monoclinic LaTaO4 (P21/c) by HSE06 hybrid DFT → computed energy band gap 5.05 eV
Pm4O5Se (P-3m1) by HSE06 hybrid DFT (remark: 4f levels left out) → computed energy band gap 3.22 eV
K2PtP2 (Cmcm) by r²SCAN+rVV10 → computed energy band gap 0.63 eV
Sr2PtHfO6 (P21/c) by HSE06 hybrid DFT → computed energy band gap 3.53 eV
Sc2Hf3 (Cmcm) by DFT (PBEsol) → computed energy band gap 0.00 eV
PbMg3Cd4Zn8Se16 (P-4m2) by an optimally tuned hybrid with spin-orbit coupling → computed energy band gap 1.53 eV
Mg7TeI12 (R-3) by r²SCAN+rVV10 → computed energy band gap 3.06 eV
gallium antimonide-I by HSE06+D3 → computed energy band gap 1.11 eV; vs lab value: band gap 0.7 eV (cubic, 300 K)
MoAlB MAB phase by r2SCAN meta-GGA → computed energy band gap 0.00 eV; vs lab value: band gap 0 eV (a metal, no gap)
Be4ThN4 (Cmmm) by HSE06 hybrid DFT → computed energy band gap 2.34 eV
AgAlSnSe4 (Imma) by HSE06 hybrid DFT → computed energy band gap 0.67 eV; vs lab value: AgAlSnSe4 (tetragonal): band gap 1.85 eV
Y2Ti3O9 (Pnma) by HSE06 hybrid DFT → computed energy band gap 3.88 eV
K2Na4Sr12O15 (P-3m1) by HSE06 hybrid DFT → computed energy band gap 2.48 eV
K29Li3Si32 (R-3) by HSE06 hybrid DFT → computed energy band gap 2.33 eV
fischesserite Ag3AuSe2 by HSE06 hybrid DFT → computed energy band gap 0.93 eV; vs lab value: band gap 0.9 eV (powder, diffuse reflectance)
Na2Sr4(O2)5 (P-1) by HSE06 hybrid DFT → computed energy band gap 4.66 eV
ZnAlSiN3 (I-42d) by DD-RSH-CAM with spin-orbit coupling → computed energy band gap 5.25 eV
NbMoNi3Si (R3m) by r2SCAN meta-GGA → computed energy band gap 0.00 eV
silver(I) selenide (Ag2Se) (Cmcm) by HSE06 hybrid DFT → computed energy band gap 0.00 eV; vs lab value: Ag2Se (phase not stated): band gap 0.15 eV (298 K, direct)
Sm3BiO6 (Ia-3) by HSEsol (remark: 4f levels left out) → computed energy band gap 3.42 eV
BaMn3Co8Sn3Sb2 (P4/mmm) by r2SCAN meta-GGA → computed energy band gap 0.00 eV
Pb3TiO8 (P2/c) by HSE06 hybrid DFT → computed energy band gap 1.57 eV
orthorhombic ZnSiN2 (Pna21) by r²SCANh → computed energy band gap 4.72 eV
Ti8Si16O47Se (P1) by r²SCANh → computed energy band gap 2.87 eV